tetragonal HgK2O2 in I4/mmm, substitutional antimony impurity at the mercury site (SbHg), 1 out of 5
functional: HSE06@PBE
calculated widest DOS gap near the Fermi level E_F: 1.790 eV
calculated E_gap (HOMO-LUMO): 1.280 eV
total magnetic moment per cell: 1 μB
largest on-site spin moment: 0.173 μB

tetragonal HfO8Si2Zr in I-4, substitutional phosphorus impurity at the oxygen site (PO) (site 1 of 2), 1 out of 16
functional: DFT (PBEsol)
calculated widest DOS gap near the Fermi level E_F: 1.346 eV
calculated E_gap (HOMO-LUMO): 0.406 eV

tetragonal ordered In0.25Al0.75As in P-4m2
functional: DFT (PBE)
calculated widest DOS gap near the Fermi level E_F: 1.028 eV
calculated E_gap (HOMO-LUMO): 1.028 eV

tetragonal BiF5 in I4/m
functional: HSE06@PBE
remark: doubtful
calculated widest DOS gap near the Fermi level E_F: 4.008 eV

tetragonal O6Pb2TiZr in I4mm, neutral oxygen vacancy defect (VO) (next to 1 Ti), cell size N_atoms = 30
functional: HSE06 hybrid DFT
calculated widest DOS gap near the Fermi level E_F: 1.392 eV
calculated E_gap (HOMO-LUMO): 1.017 eV

orthorhombic ordered Sn0.5Si0.5O2 in C2221
functional: HSE06 hybrid DFT
calculated widest DOS gap near the Fermi level E_F: 4.714 eV
calculated E_gap (HOMO-LUMO): 4.714 eV

trigonal S in P3221
functional: HSE06 hybrid DFT
calculated widest DOS gap near the Fermi level E_F: 3.550 eV
calculated E_gap (HOMO-LUMO): 3.550 eV
measured: S (Fddd): band gap = 2.5 eV

baddeleyite (O2Zr), neutral oxygen vacancy defect (VO) (4-fold site), cell size N_atoms = 24
functional: DFT-LDA
calculated widest DOS gap near the Fermi level E_F: 2.214 eV
calculated E_gap (HOMO-LUMO): 0.866 eV
measured: undoped O2Zr (P21/c): band gap = 5.5 eV